First-principles data

| crystal | space group | system | method | result | observed |
|---|---|---|---|---|---|
| Bi2Ge2Te5 | #8 | - | optB88-vdW | formation energy -0.13 eV atom⁻¹ | Bi2Ge2Te5 (P-3m1): formation enthalpy = -210 kJ/mol (powder, 298 K, EMF of concentration cells) |
| CdClHgP | #25 | - | MACE-MPA-0 (machine-learned potential) | lowest ω_opt(Γ) (< 0 if imaginary) 46.60 1/cm | - |
| CuAu-I ordered In0.5Ga0.5As | #115 | - | revPBE | volume 27.2 Å³ per atom | - |
| GeMo2SnTe6 | R3 | -1.5% biaxial strain in the (0001) plane | DFT (LDA) | DOS near EF (about ±0.2 eV) 1.345 states/eV per atom; highest spin moment of any atom 0.000 μ_B | - |